We ran LDA on ordered Ge0.5Sn0.5O (P4mm) and found that its theoretical VBM–CBM gap is 0.73 eV.
When In6N3P2As (P3m1) is calculated with HSE06, the theoretical VBM–CBM gap is 0.00 eV.
When Pb3Ge13 (P3m1) is calculated with PET-OMat-S (machine-learned potential), the lowest ω_opt(Γ) (< 0 if imaginary) is 20.30 cm⁻¹.
We ran MACE-MPA-0 (machine-learned potential) on ordered In1.5Al1.5NAs2 (P3m1) and found that its G_VRH is 19.41 GPa, its VRH-averaged elastic modulus E is 53.47 GPa, its elastic stiffness constant C11 is 89.32 GPa, its elastic stiffness constant C12 is 66.07 GPa, its elastic stiffness constant C13 is 53.02 GPa and its elastic stiffness constant C33 is 136.6 GPa.
When a sheet of Sb2O2ClBr (+2.4% uniaxial strain in its plane, at right angles to a shortest lattice vector) is calculated with LDA, the electron affinity χ is 5.55 eV.
We ran r2SCAN on ordered Hf0.5Zr0.5O2 (P4/mmm) and found that its formation enthalpy is -3.80 eV per atom.
When Ta2NbTe6 (Cm) ((100) in-plane biaxial strain of +1.5%, no out-of-plane cell relaxation) is calculated with PBE+D3(BJ), the near-Fermi-level density of states (DOS, window half-width ≈ 0.2 eV) is 0.397 states/eV per atom, the energy relative to the unstrained structure is 4.051 meV/atom and the mean in-plane stress σ_∥ (positive = tensile) is 1.698 GPa.
When Hf2Ru2VN5 (I4/mmm) is calculated with LAK, the net magnetization is 0.12 μ_B/atom.
When Ni3Ir (Pmm2) is calculated with PBEsol, the near-Fermi-level density of states (DOS, window half-width ≈ 0.2 eV) is 1.715 states/eV per atom, the mean carrier speed at the Fermi energy is 1.831 10⁵ m/s, the spin polarisation in the vicinity of the Fermi level is -40.15 % and the highest spin moment of any atom is 0.728 μ_B.
When ZrNiSi2 (Pmn21) (-0.5% biaxial strain in the (010) plane) is calculated with PBEsol, the maximum first-shell bond length around nickel is 2.590 Å and the ε_⊥ (normal to the (010) plane) is 0.517 %.
In the lab, unstrained PbTe (Fm-3m) shows a volume of 33.90 Å³/atom (diffraction). We ran rev-vdW-DF2 on B1 lead telluride ((110)-plane biaxial strain: -1%) and found that its mean atomic volume is 35.5 A^3/atom.
We ran optB86b-vdW on HfNbV2O8 (P2) (AFM stacking of FM (001) layers) and found that its highest spin moment of any atom is 1.412 μ_B.